{"formula": "orthorhombic CdLaCsTe3", "sg": "Cmcm, no. 63", "experiment": "volume 39.28 Å³/atom (293 K, diffraction)", "xc": "DFT (PBEsol)", "mean atomic volume [A^3/atom]": 39}
{"formula": "orthorhombic Ga3AlPBi3", "sg": "Amm2, no. 38", "xc": "rSCAN", "N(E) within ~0.2 eV of E_F [states/eV per atom]": 0.080}
{"formula": "CdSnS2", "sg": "Amm2", "xc": "rVV10", "mean atomic volume [A^3/atom]": 24}
{"formula": "hcp Ti", "case": "+3% shear deformation between [11-20] and [1-100]", "xc": "HSE06 hybrid DFT", "N(E) within ~0.2 eV of E_F [states/eV per atom]": 0.581, "average electron speed at the Fermi level [10⁵ m/s]": 4.115, "ΔE vs. the undeformed cell [meV per atom]": 2.504, "shear stress τ [GPa]": 1.733}
{"formula": "trigonal AlIn2P2As", "sg": "P3m1, no. 156", "case": "-0.5% isotropic strain within the (0001) plane", "xc": "HSE06 hybrid DFT", "calculated band gap E_g [eV]": 1.8}
{"formula": "orthorhombic CdPt3", "sg": "Cmmm, no. 65", "xc": "HSEsol+SOC", "calculated band gap E_g [eV]": 0.0}
{"formula": "trigonal BiCdRbI6", "sg": "P312, no. 149", "xc": "DFT-LDA", "remark": "doubtful: it relaxed to a cell whose proportions differ from the given one's by over 8%", "mean atomic volume [A^3/atom]": 42}
{"formula": "NiCo2Al3", "sg": "P4/mmm", "xc": "DFT (PBEsol)", "mean atomic volume [A^3/atom]": 11}
{"formula": "LaNbSi3", "sg": "P63/mmc", "xc": "DFT (PBEsol)", "remark": "without LO-TO splitting", "highest optical phonon frequency at Γ [cm⁻¹]": 474}
{"formula": "hexagonal Mo3Nb2N5", "sg": "P-6m2, no. 187", "case": "cell parameters taken from W2Mo3N5", "xc": "DFT (PBEsol)", "ρ_ab (phonon-limited, 300 K) [micro-ohm cm]": 39.66, "ρ_ph(300 K) along c [micro-ohm cm]": 70.28, "λ_e-ph": 1.004, "conduction-electron mean free path at 300 K [nm]": 2.973}
{"formula": "cubic Cu2ScMg", "sg": "Fm-3m, no. 225", "xc": "r2SCAN meta-GGA", "N(E) within ~0.2 eV of E_F [states/eV per atom]": 0.605, "average electron speed at the Fermi level [10⁵ m/s]": 5.528, "free-carrier plasma energy averaged over all directions [eV]": 5.763, "orientation-averaged ρλ product [10⁻¹⁶ Ω m²]": 9.229}
{"formula": "triclinic Tl2SeSO5", "sg": "P1, no. 1", "xc": "DFT-LDA", "orientationally averaged effective hole mass (harmonic average) [m₀]": 1.869}
{"formula": "HfTi2Te6", "sg": "P-31m", "xc": "r2SCAN+D3(BJ)", "mean atomic volume [A^3/atom]": 28}
{"formula": "trigonal ZnBaOSe", "sg": "P3m1, no. 156", "xc": "HISS+SOC", "elastic stiffness coefficient c33 [GPa]": 79.96, "elastic stiffness coefficient c44 [GPa]": 26.74, "isotropic Poisson ratio (VRH)": 0.316, "isotropic aggregate V_P [km/s]": 4.121, "isotropic aggregate V_S [km/s]": 2.137, "elastic Debye temperature θ_D [K]": 251.1}
{"formula": "tetragonal In2ZnSe4", "sg": "P-42m, no. 111", "case": "+2% isotropic strain within the (001) plane", "xc": "DFT (PBEsol)", "ΔE vs. the undeformed cell [meV per atom]": 3.089, "avg. in-plane stress (+ = tension) [GPa]": 0.907}
{"formula": "orthorhombic ReLaSi2", "sg": "Cmcm, no. 63", "xc": "DFT (PBEsol)", "bulk modulus B [GPa]": 123}